Calculated properties

[DFT (PBE)] iron platinum in #166, spin polarisation off: near-Fermi-level density of states (DOS, window half-width ≈ 0.4 eV) = 1.869 states/eV per atom
[PET-MAD-S 1.6 (machine-learned potential)] hafnium titanium iridium silicide HfTiIr2Si4 in #6 (remark: without LO-TO splitting): highest phonon wavenumber at q = 0 (without LO–TO splitting) = 477 1/cm
[DFT (PBE)] tetragonal perovskite lead titanium oxide, -2.4% (100) biaxial strain: lowest Γ-point phonon frequency excluding acoustic modes (imaginary reported as negative) = 95.97 1/cm, relative permittivity εr (electronic contribution, averaged over directions) = 6.354, orientationally averaged refractive index in the long-wavelength limit = 2.521 [measured: unstrained PbTiO3 (P4mm): electronic permittivity = 6.25; unstrained PbTiO3 (tetragonal, P4mm): refractive index = 2.75 (at 589 nm)]
[rev-vdW-DF2] lead tin sulfide PbSnS2 in #160: atomic volume = 32 Å³ per atom
[DFT-LDA] Na2TaNbO6 in R-3, -2% uniaxial strain along [0001] (remark: doubtful): direction-averaged hole mass mh (harmonic mean) = 3.903 m_0
[DFT-LDA] bismuth antimonide in #225: atomic volume = 31 Å³ per atom
[DFT (PBEsol)] wurtzite indium(III) arsenide: atomic volume = 28 Å³ per atom [measured: InAs (F-43m): volume = 27.79 Å³/atom (diffraction)]
[DFT (PBEsol)] NdGa in Cmcm: largest local spin magnetic moment μ_spin = 3.384 μ_B